Computed values

Formula  Space group  experiment  Theory  Volume [Å³/atom]
Zn2SiO4  I-42m  Zn2SiO4 (R-3): volume = 12.52 Å³/atom (diffraction)  MACE-MPA-0 (machine-learned potential)  12.9
intermetallic V2Rh3  Immm  -  PBEsol  13.3
BaCaScTaO6  F-43m  -  PBEsol  13.3
Zr2HfSe2Te4  Cm  -  r2SCAN+D3(BJ)  29.2